First-principles data

crystal & space group & system & method & remark & result & expt. \\
\hline
Li2FeNi3O8 & R-3m & - & GGA-PBEsol & doubtful & lattice parameter along the a axis 5.660 Å; c lattice constant 13.77 Å; ρ$_{calc}$ 4.877 g/cm^3; average distance from each atom to its closest neighbor 1.891 Å; mean separation ⟨d⟩ between lithium and its 4 closest neighbors 1.927 Å & - \\
ordered HgS$_{0.5}$Se$_{0.5}$ (11-20) & #156 & slab thickness = 8.7 Å & PBE+D4 & doubtful: it includes the strain energy of another functional's geometry & γ$_{surf}$ 0.3 J/m2 & - \\
ordered Zr$_{0.25}$Ti$_{0.75}$Si$_2$ & #38 & - & GGA-PBE & - & density of electronic states g(E) within roughly 0.4 eV on either side of the Fermi level 0.293 states/eV per atom & - \\
ScCoRh & #74 & - & GGA-PBE & - & density of electronic states g(E) within roughly 0.4 eV on either side of the Fermi level 1.075 states/eV per atom; spin polarization near the Fermi level -22.21 % & - \\
InAs & - & - & GGA-PBEsol & - & volume 28 A^3/atom & volume = 27.79 Å³/atom (diffraction) \\
ilmenite CdTiO3 & R-3 & (10-11) surface, 13.0 Å film & r²SCAN & - & conduction band minimum below the vacuum level 3.1 eV & - \\
CuAuSn & I4/mmm & (001) surface, 19.4 Å film & LDA & - & density of electronic states g(E) within roughly 0.2 eV on either side of the Fermi level 0.436 states/eV per atom & - \\
C54 TiGe$_2$ (001) & - & slab thickness = 11.0 Å & LDA & doubtful: it includes the strain energy of another functional's geometry & γ$_{surf}$ 1.9 J/m2 & - \\
ZrO2 & P42/nmc & N substituting for O, 6.25% N & HSE06@PBE & - & calculated largest eigenvalue gap in the neighborhood of the Fermi level 3.021 eV; calculated energy separation between the highest filled and lowest empty states 1.655 eV; cell spin magnetic moment 1 μB; maximum site-projected spin moment 0.229 μB & undoped ZrO2 (tetragonal, P42/nmc): band gap = 5.8 eV \\
Cs$_3$SnPb$_2$I$_9$ & #164 & - & GGA-PBEsol & doubtful: the cell and its end members may not have kept one structure & ΔH$_{mix}$ relative to CsSnI$_3$ (Pm-3m) and CsPbI$_3$ (Pm-3m) 0.882 meV per atom & - \\
HfSnO4 & - & (010) film, about 7 Å thick ({100} on the underlying tetragonal axes), with Se for the outermost O & optB88-vdW & - & conduction band minimum below the vacuum level 5.5 eV & - \\
ordered In$_{0.5}$Ga$_{0.5}$Sb (010) & #8 & slab thickness = 5.7 Å & GGA-PBEsol & - & average distance from each atom to its closest neighbor 2.950 Å; film thickness measured between the outermost atomic centers 3.607 Å; smallest interatomic separation 2.884 Å & - \\